DFT results

| formula | space group | case | method | result | measured |
|---|---|---|---|---|---|
| GeSiC | Ima2, orthorhombic | - | GGA-PBEsol | volume per atom 13.5 Å^3/atom | - |
| simple cubic barium bismuthate | - | - | rSCAN | electronic density of states near the Fermi level (within about 0.2 eV) 0.151 states/eV per atom | - |
| InGaF6 | R-3 | - | r²SCAN | volume per atom 12.9 Å^3/atom | - |
| rubidium cadmium lead telluride (Rb2CdPbTe4) | P4/nbm, tetragonal | - | PET-OMat-S (machine-learned potential) | formation energy -0.57 eV per atom | - |
| zirconium chromium nitride (Zr4CrN5) | R-3m, rhombohedral | - | PET-OMat-S (machine-learned potential) | C44 156.5 GPa; polycrystalline Poisson's ratio ν (Hill average) 0.258; longitudinal sound velocity v_l (polycrystalline) 7.615 km s⁻¹; transverse sound velocity v_t of the polycrystalline aggregate 4.348 km s⁻¹; elastic Debye temperature θ_D 639.0 K | - |
| Cr3Si-type Nb3Rh | - | - | MS-B86bl | volume per atom 16.9 Å^3/atom | volume 16.73 Å³/atom (diffraction) |
| hafnium zirconium phosphide (Hf3ZrP4) | P3m1, trigonal | - | GGA-PBEsol | volume per atom 17.7 Å^3/atom | - |
| Hf2MnCo3 | R-3m | -0.5% biaxial strain in the (0001) plane | GGA-PBEsol | net magnetization 0.40 μ_B/atom | - |